TiNiCuAl (F-43m, #216), at 4 GPa
functional: EAM (force field)
mean atomic volume: 13.6 Å³/atom

GaVO4 (I-4)
functional: r²SCAN
mean atomic volume: 19.5 Å³/atom

Ti3AuAl2 (P4/mmm, #123)
functional: MACE-MPA-0 (machine-learned potential)
mean atomic volume: 16.5 Å³/atom

NbRh (Pm-3m, #221)
functional: r²SCAN
mean atomic volume: 16.0 Å³/atom
measured: NbRh (P4/mmm): volume = 15.38 Å³/atom (diffraction)